Simulation summary

Within PBEsol, Ti₂HfSiO₈ (space group Pmmm) is found to have an E_f of -3.05 eV per atom.
Within PBEsol, CeIn₂As₂ (space group P3̄m1) (constrained to the Li₂CeAs₂ lattice) is found to have a computed energy gap of 0.00 eV.
InAlZnO4 (space group R3m) (+2% biaxial strain in the (0001) plane, other dimensions held) was studied in SevenNet-0 (machine-learned potential), where its E(ε) − E(0) equals 9.990 meV atom⁻¹ and its average of the two in-plane principal stresses (tension taken as positive) equals 6.571 GPa.
Experiment gives FeRh (Pm-3m) a saturation moment per atom of 1.85 μB (CsCl-type, polycrystal, 52.0 at.% Rh; high-temperature ferromagnetic phase, extrapolated to 0 K, magnetization). Within r2SCAN, B2 FeRh (space group Pm-3m) is found to have a net magnetization of 2.20 μ_B/atom.
As measured, Rb2NiF6 (Fm-3m) has a = 8.44 Å (cubic). Within PBEsol, Rb2NiF6 (space group Fm-3m) is found to have a lattice parameter along the a axis of 8.396 angstrom, a theoretical density of 3.857 g/cm3, a mean nearest-neighbour distance of 2.055 angstrom, a minimum distance from F to its nearest neighbors of 1.790 angstrom and a first-shell F bond distance (max.) of 1.790 angstrom.
Within LDA, ZrPdNi2Si4 (space group Pm) (+4.5% biaxial strain in the (001) plane) is found to have an average DOS within approximately ±0.4 eV of the Fermi level of 0.439 states/eV per atom.
ZnCaCd₂Mg₂O₆ (space group Cm) was studied in r2SCAN, where its E_f equals -2.09 eV per atom.
Within WC, In₃PSb₂ (space group I4̄m2) is found to have a mean atomic volume of 31.1 Å^3/atom.
HfAl₂CaO₆ (space group I4̄2m) was studied in PBEsol, where its theoretical density equals 6.313 g/cm3, its mean nearest-neighbour distance equals 1.947 angstrom, its lattice parameter along the a axis equals 5.128 angstrom, its length of lattice vector c equals 7.373 angstrom and its mean Ca-site bond distance (CN = 20) equals 2.830 angstrom.
Within PET-OMat-S (machine-learned potential), In₂Hf₄BO (space group P3̄m1) is found to have an isotropic shear modulus μ (Hill approximation) of 52.33 GPa, an isotropic Young's modulus in the Voigt–Reuss–Hill (VRH) scheme of 134.9 GPa, an elastic stiffness c11 of 160.6 GPa, an elastic stiffness c12 of 65.48 GPa, an elastic stiffness c13 of 80.29 GPa and an elastic stiffness c33 of 193.1 GPa.
Within PBEsol, InScY₂N₄ (space group R3m) (-4.5% (0001) biaxial strain, out-of-plane dimension fixed) is found to have an electron effective mass of 0.32 m_0.
VC (space group Fm3̄m) (constrained to the NbC lattice) was studied in r2SCAN (remark: doubtful: the cells may be in different spin or electronic states, so their differences needn't come from the stated change; without LO-TO splitting), where its top zone-centre optical mode equals 273 cm^-1.
Within PBE, Bi₄CoHf₁₀Sb (space group I422) is found to have a lattice parameter along the a axis of 11.21 angstrom and a length of lattice vector c of 5.586 angstrom.
InGaSb₂ (space group F4̄3m) was studied in PBEsol, where its E_f equals -0.07 eV per atom.
Within PBE+D3(BJ), Ga₄N₃P (space group P6̄m2) is found to have a theoretical density of 4.156 g/cm3, a mean nearest-neighbour distance of 1.978 angstrom, a lattice parameter along the a axis of 3.426 angstrom, a length of lattice vector c of 13.83 angstrom and a mean Ga-site bond distance (CN = 3) of 1.978 angstrom.
MnCl₂ (space group C2/m) (strained +1.5% in shear between [100] and [010]) was studied in LDA, where its maximum local spin moment equals 4.305 μB.
AgLaOS (space group P4/nmm) was studied in PBEsol, where its computed energy gap equals 1.32 eV.
Measurements on CuBr (F-43m) find a highest zone-centre phonon of 135 cm⁻¹ (77 K, inelastic neutron scattering). wurtzite CuBr was studied in PET-OMAD-S (machine-learned potential) (remark: without LO-TO splitting), where its top zone-centre optical mode equals 181 cm^-1.
Within EAM (force field), FePtNi6 (space group Fm-3m) (-3% uniaxial strain along [111]) is found to have an E(ε) − E(0) of 9.549 meV atom⁻¹ and a longitudinal stress in uniaxial tension (+) or compression (−) of -9.193 GPa.
In experiments on Mo (Im-3m) at ambient pressure, the volume is 15.58 Å³/atom (diffraction). Within PBEsol, bcc Mo (pressurized to 3 GPa) is found to have a mean atomic volume of 15.2 Å^3/atom.
Within LDA, Ba4Bi3 (space group I-43d) (remark: doubtful) is found to have an average DOS within approximately ±0.4 eV of the Fermi level of 0.615 states/eV per atom.
Within PBEsol, SnTi₂ (space group P6₃/mmc) (pressurized to 7.5 GPa) is found to have a volumetric change of -5.140 %.
Within PW91, Sn₄Ni₃Au (space group P2/m) (remark: without LO-TO splitting) is found to have a top zone-centre optical mode of 258 cm^-1.
ZnMg₄O₅ (space group R3̄m) (ε_biax = +1.5% in the (101̄0) plane) was studied in PBE, where its mean atomic volume equals 9.9 Å^3/atom.